Computed values

Within DFT (PBE), the (11-20) facet of wurtzite gallium(III) phosphide (9.7 Å thick) is found to have a surface energy of 0.65 J/m2. Measurements on GaP (F-43m) find a surface energy of 1.5 J/m² (single crystal, (110) face, indentation bend fracture).
Within EAM (force field), AlAgCu4 (space group No. 6) is found to have a highest zone-centre vibration of the computed cell of 281.9 cm⁻¹ and an energy of mixing from Cu5Al and Ag5Al in the P2/m structure of 24.89 meV/atom.
The (10-10) facet of Sn2CuAu (space group No. 164) (14.7 Å thick) was studied in DFT (PBEsol), where its work function equals 4.33 eV.
Within PET-OMat-S (machine-learned potential), Al2CaGe2 (space group No. 164) is found to have a formation energy of -0.39 eV/atom.
The (010) surface of FeB4 (space group Pnnm) (7.9 Å film) was studied in DFT-LDA, where its work function equals 6.01 eV.
Neutral Ir on the Cu site in Al4Cu2CoIr (space group No. 35) (supercell size: 32 atoms) was studied in r2SCAN meta-GGA (remark: doubtful), where its density of states within about 0.4 eV of the Fermi level equals 0.193 states/eV per atom.
The (100) surface of MgAg3 (space group I4/mmm) (6.1 Å film) was studied in EAM (force field), where its surface energy equals 0.80 J/m2.
Within PET-MAD-S 1.6 (machine-learned potential), gallium(II) telluride (space group No. 140) is found to have a volume of 29.0 Å³/atom. Experimentally, GaTe (C2/m) has a volume of 29.94 Å³/atom (diffraction).
Within DFT (PBE), the (11-20) facet of InSc3N4 (space group No. 166) (8.1 Å thick) is found to have an electron affinity of 3.19 eV.
Within DFT (PBEsol), magnesium thioaluminate (space group No. 227) is found to have a highest zone-centre vibration of the computed cell of 422.8 cm⁻¹.
Within DFT (PBE), a neutral As-on-Sb antisite in Ga4As3Sb (space group R3m) (32-atom cell) is found to have a mean outward shift of the defect site's first shell of neighbours of -0.110 Å and a largest shift of a host atom of 0.124 Å.
Within PW91, the (001) facet of Sn4Pt (space group No. 68) (9.6 Å thick) is found to have a density of states within about 0.2 eV of the Fermi level of 0.586 states/eV per atom.
Within SevenNet-l3i5+D3(BJ) (machine-learned potential), ScTaO4 (space group I-4m2) is found to have a bulk modulus of 178 GPa.
The (110) facet of ZnMg3O4 (space group No. 123) (8.5 Å thick) was studied in HSE06 hybrid DFT, where its computed band gap equals 3.91 eV.
Fe3PtNi2 (space group Cmmm) was studied in DFT (PBE), where its density of states within about 0.2 eV of the Fermi level equals 0.617 states/eV per atom, its spin polarisation near the Fermi level equals -48.48 % and its largest spin moment on one atom equals 2.790 μB.
Within DFT (PBEsol), the (0001) facet of Co3Si (space group No. 194) (5.9 Å thick) is found to have a net magnetic moment of 0.93 μB/atom.
Within HSE06@PBE, Li3PO4 (space group P-43n) is found to have a computed widest gap near the Fermi level of 7.408 eV and a computed gap between filled and empty levels of 7.408 eV. When Li3PO4 (Pnma) is measured, the optical gap is 8.37 eV (single crystal, 78 K, optical absorption edge at K = 100 cm-1).
Within DFT (PBEsol), the (10-10) facet of AlScN2 (space group No. 166) (5.3 Å thick) is found to have an ionization energy of 4.54 eV.
cubic LaAlO3 (space group Pm-3m) was studied in r2SCAN meta-GGA, where its volume equals 10.8 Å³/atom. Experimentally, it has a volume of 11.08 Å³/atom (diffraction).
Within DFT (PBE), the (001) surface of NiO (space group Fm-3m) (12.6 Å film) (remark: not the ground state) is found to have a mean distance to the nearest neighbour of 2.055 Å, a distance between the film's outermost nuclei of 10.53 Å and a shortest distance between two atoms of 2.027 Å.
Within PBE+D3(BJ), a Nb-on-Ta substitution in WTaS2Se2 (space group No. 187) (1/4 substitution) is found to have a substitution energy of -0.16 eV.
The (010) facet of sinoite (disilicon dinitride oxide) (8.3 Å thick) was studied in PBE0@PBE, where its ionization energy equals 7.87 eV.
Within HSE06 hybrid DFT, BiAgBa (space group No. 194) is found to have a computed band gap of 0.00 eV.
The (101) facet of NiCoSi4 (space group No. 123) (9.2 Å thick) was studied in DFT (PBE), where its work function equals 4.92 eV.